DFT results

We ran PBEsol+D3(BJ) on 3C-SiC (space group F-43m, no. 216) (under an applied pressure of 2 GPa) and found that its volume is 10 Å³ per atom. Experiment gives SiC (F-43m) at ambient pressure a volume of 10.35 Å³/atom (diffraction). We ran PET-MAD-S 1.6 (machine-learned potential) on Ag6ZnIn (space group P4/mmm, no. 123) (ε_[100] = -0.8%, uniaxial) and found that its volume is 18 Å³ per atom. When Sn2PbSeTe2 (space group P21/m, no. 11) is calculated with GLLB-SC, the computed band gap is 0.5 eV. When ordered Si0.5Sn0.5 (space group P3m1, no. 156) (-1% (0001) biaxial strain) is calculated with PBEsol (remark: doubtful: the gap is so narrow that the bands may be inverted), the electron effective mass is 0.17 electron masses. We ran MACE-MPA-0 (machine-learned potential) on MnFeNi2 (space group P4/mmm) (-3% biaxial strain in the (001) plane) and found that its energy relative to the unstrained cell is 16.53 meV/atom and its mean in-plane stress, positive in tension is -8.055 GPa. When paraelectric LiNbO3 (under an applied pressure of 20 GPa) is calculated with LDA, the computed band gap is 2.7 eV. Experimentally, LiNbO3 (R3c) at ambient pressure has an optical gap of 3.8 eV (single crystal, onset of fundamental absorption, approximate). We ran r2SCAN+D3(BJ)-ATM on WRuO4 (space group P-6m2, no. 187) and found that its magnetic moment is 0.3 μB per atom. When PbCdSnTe3 (space group Cm) is calculated with PET-OMat-S (machine-learned potential), the volume is 33 Å³ per atom. We ran PBEsol+D3 on AlCl3 (space group C2/m, no. 12) (ε_[010] = -0.5%, uniaxial) and found that its energy relative to the unstrained cell is 0.119 meV/atom and its uniaxial stress, positive in tension is -0.385 GPa. When ZrSnS4 (space group P2/m, no. 10) (ε_[001] = +1%, uniaxial) is calculated with PET-OMAD-S+D3(BJ) (machine-learned potential), the volume is 21 Å³ per atom. We ran LDA on TiSeTe (space group P-6m2, no. 187) and found that its density of states within about 0.2 eV of the Fermi level is 0.613 states/eV per atom. When Mn2OS (space group P21/m, no. 11) is calculated with SevenNet-l3i5 (machine-learned potential) (remark: doubtful: it relaxed to a cell whose proportions differ from the given one's by over 8%), the lowest optical phonon at the zone centre (negative if imaginary) is 103.9 cm⁻¹.